Calculated properties

CrP2 (C2/m) by revTPSS -> volume 12.3 Å³/atom
Cu2GaBSe4 (I-4) by HSE06 -> volume 19.5 Å³/atom
Al2BeSiN4 (Pmn2_1), spin-unpolarized by r2SCAN+rVV10 -> volume 9.3 Å³/atom
Tm2TeS2 (Pnma), spin-unpolarized by r2SCAN+rVV10 -> volume 22.9 Å³/atom
Er4CuS3 (Pm-3m) by r2SCAN -> volume 20.8 Å³/atom
Al3Ni2Nd (P6/mmm) by r2SCAN -> volume 16.3 Å³/atom
Rh2TbSi2 (I4/mmm) by r2SCAN -> volume 16.3 Å³/atom [lab value: volume 16.22 Å³/atom (diffraction)]
GaScSr2O5 (Ima2) by r2SCAN -> volume 14.2 Å³/atom
Ba2KAs5 (Cmc2_1) by r2SCAN+rVV10 -> volume 29.9 Å³/atom
Sc4SiN3 (P6_3/mmc) by r2SCAN -> volume 13.2 Å³/atom
Co4TaZr (F-43m) by r2SCAN -> volume 13.3 Å³/atom
brownmillerite-type Al2Ca2O5 by r2SCAN+rVV10 -> volume 11.2 Å³/atom